According to r²SCAN, Ti4(CN2)N4 (space group Immm) has a cell volume per atom of 11 A^3/atom.
According to HSE06+D3, trigonal InTcO$_{4}$(TeO$_{3}$) (space group P$\bar{3}$) has a cell volume per atom of 16 A^3/atom.
According to r2SCAN+rVV10, cubic perovskite CsMgCl3 (space group Pm-3m) has a cell volume per atom of 26 A^3/atom.
According to r2SCAN+rVV10, hexagonal KCuTe (space group P6$_{3}$/mmc) has a cell volume per atom of 28 A^3/atom. Experiment gives it a volume of 28.57 Å³/atom (diffraction).